Simulation summary

- GeO2 (Pa-3): GW (G₀W₀@PBE) computed smallest direct gap 1.886 eV [measured: GeO2 (rutile, P42/mnm): band gap 4.68 eV]
- ZrSe2, sheet: MACE-MPA-0 (machine-learned potential) lowest optical phonon at the zone centre (negative if imaginary) 122.0 cm⁻¹
- ZrMoMn$_2$Ru$_4$ (R$\bar{3}$m), (0001) in-plane biaxial strain of +0.75%: PBEsol strain normal to the (0001) plane -0.565 %
- ordered Sc$_{0.6}$Al$_{0.4}$N (C2/m), (100) in-plane biaxial strain of -4.5%: revTPSS computed smallest direct gap 1.206 eV
- ordered AlP$_{0.5}$As$_{0.5}$ (P$\bar{4}$m2): PBEsol mean electron effective mass 0.29 electron masses
- MgZnO2 (P-4m2), at 10 GPa: PBEsol change in volume -6.388 %
- In$_5$GaSb$_6$ (P$\bar{4}$m2): PET-MAD-S 1.6+D3(BJ) (machine-learned potential) shear modulus (Hill average) 22.73 GPa, Young's modulus (Hill average) 58.41 GPa, elastic constant C11 80.02 GPa, elastic constant C12 19.51 GPa, elastic constant C13 35.95 GPa, elastic constant C33 65.00 GPa
- ScAl2BAs4 (P3m1): PBE (remark: doubtful: the gap is so narrow that the bands may be inverted) mean electron effective mass 0.14 electron masses
- V$_3$S$_2$ (R32): WC density of states within about 0.2 eV of the Fermi level 1.224 states/eV per atom
- MgZn$_2$O$_3$ (Cm), (001) in-plane biaxial strain of -0.8%: LDA longest distance from O to its first shell of neighbours 1.960 Å, strain normal to the (001) plane 0.868 %
- CdGa$_2$S$_4$ (cadmium thiogallate) (Fd$\bar{3}$m), +2.4% axial strain in the [001] direction: AM05 (remark: doubtful) hole mass (harmonic mean over directions) 0.699 m_e [measured: unstrained CdGa2S4 (I-4): hole mass 0.59 m_e (single crystal, 10 K, analysis of measured exciton spectra)]
- WMo$_2$VS$_8$ (Pmm2): GFN1-xTB (tight binding) volume 16.8 Å³ per atom